Simulation summary

When Cu₆NiPt (space group P4/mmm) is calculated with DFT-PBE, the lattice constant a is 3.672 Å and the lattice constant c is 7.262 Å. We ran DFT-PBEsol on a (110) film of NiW (about 9 Å thick) and found that its lattice constant a is 3.690 Å, its lattice constant b is 3.747 Å, its mean distance to the nearest neighbour is 2.545 Å and its height between the outermost atoms is 7.356 Å. We ran DFT-PBEsol on eta-carbide-type OPd₂Zr₄ and found that its lattice constant a is 12.38 Å. In the lab, it shows a = 12.462 Å (cubic eta-carbide type, powder, 300 K, synchrotron XRD). We ran DFT-PBEsol on BC₂N (space group Pmm2) and found that its lattice constant a is 2.525 Å, its lattice constant b is 2.551 Å and its lattice constant c is 3.627 Å. We ran DFT-PBE on MnP-type GeNi and found that its lattice constant a is 5.393 Å, its lattice constant b is 3.483 Å, its lattice constant c is 5.838 Å, its density is 7.954 g/cm³, its mean distance to the nearest neighbour is 2.353 Å and its shortest distance between two atoms is 2.353 Å. When it is measured, a = 5.381, b = 3.428, c = 5.811 Å (diffraction, on the paper's own axes). We ran DFT-PBE on ordered SrHf₀.₅Zr₀.₅O₃ (space group I4/m) and found that its lattice constant a is 5.799 Å, its lattice constant c is 8.373 Å, its density is 6.380 g/cm³, its mean distance to the nearest neighbour is 2.200 Å and its shortest distance between two atoms is 2.088 Å. We ran DFT (r2SCAN) on Ge-site Ga (Ga_Ge) in chalcopyrite As₂CdGe (1 out of 8) and found that its lattice constant a is 5.959 Å, its lattice constant c is 11.37 Å, its mean distance from the doped site to its 4 nearest neighbours is 2.449 Å and its change in volume per atom is -0.061 %. We ran DFT-PBE on a 2D sheet of PS₃Sn and found that its lattice constant a is 6.658 Å and its height between the outermost atoms is 3.385 Å. We ran rev-vdW-DF2 on Sn-site Bi (Bi_Sn) in ordered Sn₀.₅Ge₀.₅Se₀.₅Te₀.₅ (space group Pmn2₁) (ε_biaxial = -3%, strain plane (010) in the ordered-cell basis, Bi doping level 12.5%) and found that its lattice constant a is 4.076 Å, its lattice constant b is 11.91 Å, its lattice constant c is 4.337 Å, its mean distance from the doped site to its 5 nearest neighbours is 2.936 Å and its change in volume per atom is -0.815 %. We ran DFT (r2SCAN) on Ga7AsSb6 (space group Cm) and found that its lattice constant a is 7.439 Å, its lattice constant b is 4.295 Å and its lattice constant c is 24.65 Å. We ran DFT-PBEsol on Ta-site Mn (Mn_Ta) in C₂TaV (space group I4₁/amd) (1 out of 8) and found that its lattice constant a is 4.287 Å, its lattice constant c is 8.531 Å, its mean distance from the doped site to its 6 nearest neighbours is 2.091 Å and its change in volume per atom is -1.644 %. When Sc-site Hf (Hf_Sc) (site 1 of 3) in AlN₆Sc₅ (space group C2/m) (1 out of 10) is calculated with DFT (r2SCAN), the lattice constant a is 16.29 Å, the lattice constant b is 3.136 Å, the lattice constant c is 5.455 Å, the mean distance from the doped site to its 6 nearest neighbours is 2.199 Å and the change in volume per atom is -0.083 %. When ordered Ge₀.₅Si₀.₅O₂ (space group C222₁) is calculated with DFT-PBEsol, the lattice constant a is 7.076 Å, the lattice constant b is 7.080 Å, the lattice constant c is 7.014 Å, the density is 3.114 g/cm³, the mean distance to the nearest neighbour is 1.649 Å and the mean distance from Ge to its 4 nearest neighbours is 1.742 Å. We ran DFT-PBEsol on Sb substituting for Pt in PtSeTe (space group P3m1) (16.7% Sb) and found that its lattice constant a is 3.936 Å, its lattice constant c is 5.100 Å, its mean distance from the doped site to its 6 nearest neighbours is 2.850 Å and its change in volume per atom is 4.547 %. When Sr substituting for Lu in M-type LuTaO4 (space group C2/c) (1 in 4) is calculated with DFT-PBE, the lattice constant a is 7.101 Å, the lattice constant b is 11.02 Å, the lattice constant c is 5.104 Å, the mean distance from the doped site to its 8 nearest neighbours is 2.506 Å and the change in volume per atom is 4.506 %. We ran DFT-PBE on Co-site Fe (Fe_Co) in CoTa₂ (space group I4/mcm) (12.5% Fe doping, -1% biaxial strain in the (001) plane) and found that its lattice constant a is 6.065 Å, its lattice constant c is 5.028 Å, its mean distance from the doped site to its 10 nearest neighbours is 2.580 Å and its change in volume per atom is 0.256 %.